Calculated properties

We ran PBEsol on B4 magnesium selenide (+1.5% biaxial strain in the (11-20) plane) and found that its cell volume per atom is 26.5 Å³ per atom. We ran PET-OMat-S (machine-learned potential) on CoRuWTi in P4mm, no. 99 and found that its cell volume per atom is 14.0 Å³ per atom. When Zr4Sb5P3 in Pm, no. 6 is calculated with LDA, the cell volume per atom is 20.8 Å³ per atom. We ran rVV10 on Ge2SbInTe5 in P3m1, no. 156 (P3m1 order with 30% unlike pairs) and found that its cell volume per atom is 31.3 Å³ per atom. We ran PET-OMat-S (machine-learned potential) on Ru3W3P2 in Pm, no. 6 and found that its cell volume per atom is 14.6 Å³ per atom. When VW2Ge2Si4 in C2/m, no. 12 is calculated with r2SCAN, the cell volume per atom is 13.7 Å³ per atom. When In5N2As3 in C2, no. 5 (-1.5% biaxial strain in the (001) plane) is calculated with PBEsol, the cell volume per atom is 21.8 Å³ per atom. When SiGe in Pmma, no. 51 (+3% biaxial strain in the (010) plane) is calculated with PBEsol, the cell volume per atom is 22.5 Å³ per atom. We ran PBE+D3(BJ) on PbSi4C5 in I-4 and found that its cell volume per atom is 11.5 Å³ per atom. We ran PBE on NbInAg2O5 in P4mm, no. 99 and found that its cell volume per atom is 15.0 Å³ per atom. When Zn3MgO4 in I-42m, no. 121 is calculated with MACE-MPA-0 (machine-learned potential), the cell volume per atom is 12.3 Å³ per atom. When brucite (MgH2O2) is calculated with rev-vdW-DF2, the cell volume per atom is 8.0 Å³ per atom. As measured, it has a volume of 8.20 Å³/atom (diffraction). When La2Ge in P63/mmc, no. 194 is calculated with PBEsol, the cell volume per atom is 27.0 Å³ per atom. We ran PBEsol on cubic STO (-4.5% uniaxial strain along [111]) and found that its cell volume per atom is 11.6 Å³ per atom. Measurements on unstrained SrTiO3 (Pm-3m) find a volume of 11.91 Å³/atom (diffraction). We ran PBE+D3(BJ) on WSSe in P-3m1, no. 164 and found that its cell volume per atom is 18.6 Å³ per atom. We ran PET-OMat-S+D3(BJ) (machine-learned potential) on NbTaSb2 in P1, no. 1 (Cm order) and found that its cell volume per atom is 20.8 Å³ per atom.